Formula; Space group; Case; Functional; Remark; Result; measured
In₇GaP₆As₂; Pm; -; HISS; -; "calculated max. energy gap near E_F 1.495 eV; calculated gap between the highest occupied and lowest unoccupied levels 1.495 eV"; -
CoCNO₂H₅Cl₂; C2/c; neutral V_H center (site 2 of 3), 48 atoms per supercell; HSE; -; "calculated max. energy gap near E_F 3.394 eV; calculated gap between the highest occupied and lowest unoccupied levels 0.645 eV; cell spin magnetic moment 13 Bohr magnetons; largest single-site spin moment (m_max) 2.674 Bohr magnetons"; -
chalcopyrite CuBSe₂; I4̄2d; Fe_Cu center, 1 out of 8; HSE; -; "calculated max. energy gap near E_F 2.019 eV; calculated gap between the highest occupied and lowest unoccupied levels 2.019 eV; cell spin magnetic moment 3 Bohr magnetons; largest single-site spin moment (m_max) 2.767 Bohr magnetons"; -
HfSn4SSe9; -; As substituting for Se (site 2 of 9) in a sheet, 1 in 18; HSE; -; "calculated max. energy gap near E_F 0.294 eV; calculated gap between the highest occupied and lowest unoccupied levels 0.000 eV"; -
InYAl₂N₄; P3m1; O_N center (next to 3 In and 1 Y), with 6.25% oxygen and +3% equibiaxial strain parallel to (0001) in the ordered crystal's frame; HSE; -; "calculated max. energy gap near E_F 1.866 eV; calculated gap between the highest occupied and lowest unoccupied levels 0.000 eV"; -
CdO (cadmium(II) oxide); Pm3̄n; neutral V_Cd center, 24 atoms per supercell; PBEsol0; -; "calculated max. energy gap near E_F 1.135 eV; calculated gap between the highest occupied and lowest unoccupied levels 0.000 eV; cell spin magnetic moment 2 Bohr magnetons; largest single-site spin moment (m_max) 0.354 Bohr magnetons"; undoped CdO (rocksalt, Fm-3m): band gap = 0.84 eV (300 K, indirect)
Ag₂BiInS₄; Pmn2₁; Si_In center, 1 out of 4; HSE; -; "calculated max. energy gap near E_F 1.477 eV; calculated gap between the highest occupied and lowest unoccupied levels 0.000 eV"; -
SiO₂ (silicon dioxide); P2₁2₁2₁; Te_Si center (site 1 of 2), 1 out of 8; evGW0@r2SCAN; -; "calculated max. energy gap near E_F 6.978 eV; calculated gap between the highest occupied and lowest unoccupied levels 6.978 eV"; undoped SiO2 (quartz, P3121): band gap = 9.0 eV (approximate)
KBrF₄ (potassium tetrafluorobromate(III)); I4/mcm; Cs_K center, 1 out of 4; r2SCAN50; -; "calculated max. energy gap near E_F 8.621 eV; calculated gap between the highest occupied and lowest unoccupied levels 8.621 eV"; -
hexagonal perovskite Ba₅Nb₄O₁₅; -; Ru_Nb center (6-fold site), 1 out of 4; HSE; doubtful; calculated max. energy gap near E_F 2.399 eV; undoped Ba5Nb4O15 (P-3m1): band gap = 3.59 eV (powder, UV-vis diffuse reflectance)
HfGe₅N₈; R3̄m; P_N center (next to 4 Ge), 1 out of 16; DD-r2SCANH; -; "calculated max. energy gap near E_F 1.510 eV; calculated gap between the highest occupied and lowest unoccupied levels 1.510 eV"; -
CdZn4SeTe4; Cm; -; GGA-PBEsol; -; "calculated max. energy gap near E_F 0.985 eV; calculated gap between the highest occupied and lowest unoccupied levels 0.985 eV"; -
Sr₂NiPoO₆; C2/m; -; HSE; -; "calculated max. energy gap near E_F 0.271 eV; calculated gap between the highest occupied and lowest unoccupied levels 0.271 eV"; -
CsLaCdTe3; Cmcm; -; N12; -; "calculated max. energy gap near E_F 1.703 eV; calculated gap between the highest occupied and lowest unoccupied levels 1.703 eV"; -
GeSi₇; P4̄m2; Sn_Ge center, 1 out of 4; PBE0; doubtful: the k-mesh, or the interpolation on it, may be too coarse; "calculated max. energy gap near E_F 1.726 eV; calculated gap between the highest occupied and lowest unoccupied levels 1.726 eV"; -
α-silver gallium oxide; -; Pb_Ga center, 1 out of 13; GGA-PBEsol; doubtful; calculated max. energy gap near E_F 0.421 eV; undoped AgGaO2 (α, delafossite, R-3m): band gap = 2.38 eV
TlSbO₃; R3̄; neutral V_Tl center, 30 atoms per supercell; HSE; -; "calculated max. energy gap near E_F 3.532 eV; calculated gap between the highest occupied and lowest unoccupied levels 0.000 eV"; -
Ga₃Al₂NP₄; Cm; -; rSCAN; -; "calculated max. energy gap near E_F 1.234 eV; calculated gap between the highest occupied and lowest unoccupied levels 1.234 eV"; -
NaHgSe; C2/m; neutral Na_Hg center, 24 atoms per supercell; LDA; -; "calculated max. energy gap near E_F 0.499 eV; calculated gap between the highest occupied and lowest unoccupied levels 0.180 eV"; -
Mg₃Zn₃S₂Te₄; Cm; neutral V_S center (next to 1 Mg and 3 Zn), 36 atoms per supercell; PBE0; -; "calculated max. energy gap near E_F 2.941 eV; calculated gap between the highest occupied and lowest unoccupied levels 2.941 eV"; -
K₂NaI₃; Immm; neutral V_K center, 30 atoms per supercell; r²SCAN; -; "calculated max. energy gap near E_F 4.412 eV; calculated gap between the highest occupied and lowest unoccupied levels 0.000 eV"; -
Al7P5As2; R3m; neutral As vacancy (site 2 of 2), 56-atom cell; HSE; doubtful; "calculated max. energy gap near E_F 0.839 eV; cell spin magnetic moment 0.500 Bohr magnetons; largest single-site spin moment (m_max) 0.055 Bohr magnetons"; -
ScSe₂; -; neutral V_Se center (4-fold site) in a sheet, 36 atoms per supercell; HSE; -; "calculated max. energy gap near E_F 2.475 eV; calculated gap between the highest occupied and lowest unoccupied levels 2.475 eV"; -
Na₄AgI₅; R3̄m; neutral V_I center (site 2 of 3), 30 atoms per supercell; HISS; -; "calculated max. energy gap near E_F 2.841 eV; calculated gap between the highest occupied and lowest unoccupied levels 0.302 eV; cell spin magnetic moment 1 Bohr magnetons; largest single-site spin moment (m_max) 0.033 Bohr magnetons"; -
Sb4Se3Te3; Cm; I substituting for Te (site 2 of 3), 1 in 9; HSE06+D3(BJ); -; "calculated max. energy gap near E_F 0.606 eV; calculated gap between the highest occupied and lowest unoccupied levels 0.000 eV"; undoped Sb2Se1.5Te1.5 (alloy): optical gap = 0.09 eV (optical properties)
AgHgPS₄; Pc; Te_S center (site 1 of 4), 1 out of 16; LDA; -; "calculated max. energy gap near E_F 1.141 eV; calculated gap between the highest occupied and lowest unoccupied levels 1.141 eV"; undoped AgHgPS4 (Pc): band gap = 2.63 eV (optical band gap)
KAg₃CdC₆N₆; P312; neutral V_N center, 34 atoms per supercell; HSEsol; doubtful; calculated max. energy gap near E_F 1.583 eV; -
Sr₂OBr₂; Ibam; -; DD-r2SCANH; -; "calculated max. energy gap near E_F 6.268 eV; calculated gap between the highest occupied and lowest unoccupied levels 6.268 eV"; -
MgZn3S2Se2; R3m; -; HSE; -; "calculated max. energy gap near E_F 2.647 eV; calculated gap between the highest occupied and lowest unoccupied levels 2.647 eV"; -
Rb₃IrO₄; I4/mmm; -; HSE; -; "calculated max. energy gap near E_F 1.898 eV; calculated gap between the highest occupied and lowest unoccupied levels 1.573 eV; largest single-site spin moment (m_max) 0.806 Bohr magnetons"; -
Ca2HgI4; R-3m; -; DD-r2SCANH+SOC; -; "calculated max. energy gap near E_F 4.897 eV; calculated gap between the highest occupied and lowest unoccupied levels 4.897 eV"; -
HgCN₂ (mercury(II) cyanamide); P2₁/c; Au_Hg center, 1 out of 8; r2SCAN0; doubtful: a hybrid seldom loses a moment, so this one has probably kept a false state from its start; "calculated max. energy gap near E_F 3.268 eV; calculated gap between the highest occupied and lowest unoccupied levels 0.000 eV; cell spin magnetic moment 0.000 Bohr magnetons; largest single-site spin moment (m_max) 0.002 Bohr magnetons"; -